DFT results

- CoV2O6 (P21/c): r2SCAN net magnetization 0.00 μ_B/atom [measured: CoV2O6 (P-1): saturation moment per atom 0.3556 μB (single crystal, in a saturating field, magnetisation)]
- Bi2Si2O7 (P-1): r2SCAN ρ_calc 6.54 g/cm³, energy relative to the most stable decomposition products 36 meV per atom, cohesive energy 5.33 eV per atom
- Na5Li2Mn3Se10 (C2/m): r2SCAN net magnetization 0.40 μ_B/atom
- BaCaSn (I4/mmm): r2SCAN net magnetization 0.00 μ_B/atom
- ordered NaBeAs0.5P0.5 (Pmma): HSEsol calculated VBM–CBM gap 1.90 eV
- WSi2N4 (P-6m2): r2SCAN net magnetization 0.00 μ_B/atom
- LiBO2 (Aem2): r2SCAN+rVV10 net magnetization 0.00 μ_B/atom
- Cs3CoI5 (I4/mcm): PBE calculated Eg^dir 0.99 eV
- SrMg2P2 (I4/mmm): HSE06 atomic volume 22.6 Å³ per atom
- Er3NiSi5 (P-62m): r2SCAN heat of formation -0.60 eV per atom
- ferric chloride (C2/m): r2SCAN heat of formation -1.06 eV per atom [measured: FeCl3 (molysite, R-3): formation enthalpy -399.5 kJ/mol (298.15 K)]
- LuSeCl (Pmmn): r2SCAN net magnetization 0.00 μ_B/atom